Calculated properties

formula	space group	case	functional	remark	ΔE_f [eV/atom]	measured
ordered Hf₀.₅Ti₀.₅MoO₄	P2/m, monoclinic	-	GGA-PBEsol	-	-2.57	-
Al₉Nb₂Ti	C2/m, monoclinic	-	SevenNet-0 (machine-learned potential)	-	-0.41	-
ordered Hf₀.₅Zr₀.₅S₀.₅Se₁.₅	Pm, monoclinic	2D slab, 1 layer	DFT-LDA	doubtful: it includes the strain energy of another functional's geometry	-1.37	-
Zr₂Hf₄C₅N	Pm, monoclinic	-	GGA-PBEsol	-	-1.20	-
ZrSiC2	Pmc21	-	PET-MAD-S 1.6 (machine-learned potential)	-	-0.22	-
epsilon-SnAg₃	-	-	PET-OMat-S (machine-learned potential)	-	-0.02	formation enthalpy = -18.76 kJ/mol (298.15 K, solid-state EMF at 327-427 K)
ordered Sn₀.₂₅Ge₀.₅₆₂₅Si₀.₁₈₇₅	P3m1, trigonal	-	r²SCAN	-	0.09	-
GeSc2SeTe3	Imm2	-	DFT-LDA	-	-0.93	-
Zn₂CdS₂Se	I4̄m2, tetragonal	-	DFT-LDA	doubtful: it includes the strain energy of another functional's geometry	-0.74	-
FeScLa₂O₆	P6̄m2, hexagonal	-	GGA-PBE	not the ground state	-2.86	-
Fe₂MoTi	P4/mmm, tetragonal	-	DFT-LDA	doubtful: it includes the strain energy of another functional's geometry	-0.14	-
ordered Ge₀.₂₅Sn₀.₃₇₅Si₀.₃₇₅	R3m, rhombohedral	-	SCAN	doubtful: it includes the strain energy of another functional's geometry	0.16	-